GGA-PBEsol predicts that α-WC ((11-20) biaxial strain, ε = +1.5%) has a cell volume per atom of 10.5 Å^3/atom. Experiment gives unstrained WC (P-6m2) a volume of 10.32 Å³/atom (diffraction).